Simulation summary

With MACE-MPA-0 (machine-learned potential), we obtain for CsTlI₂Br (P4/mmm) a cell volume per atom of 47.3 Å^3/atom.
With LDA, we obtain for SnSiGeC₃ (Cm) a cell volume per atom of 12.2 Å^3/atom.
With PBEsol, we obtain for ZrHf2GeO8 (Pmm2) a cell volume per atom of 19.2 Å^3/atom.
Calculations on Ta2NbCo9 (P-3m1) with PBE yield a cell volume per atom of 12.0 Å^3/atom.
Calculations on hexagonal Pd2Ge (P-62m) with PBE yield a cell volume per atom of 15.6 Å^3/atom.
Experimentally, ScAuGe (P63mc) has a volume of 18.34 Å³/atom (diffraction). Calculations on ScAuGe (F-43m) with PET-OMat-S (machine-learned potential) yield a cell volume per atom of 20.7 Å^3/atom.
In the lab, YAs (Fm-3m) shows a volume of 24.21 Å³/atom (diffraction). With LDA, we obtain for rock-salt yttrium arsenide (Fm3̄m) a cell volume per atom of 23.2 Å^3/atom.
With PBEsol, we obtain for CdSnPbCl6 (P312) a cell volume per atom of 27.9 Å^3/atom.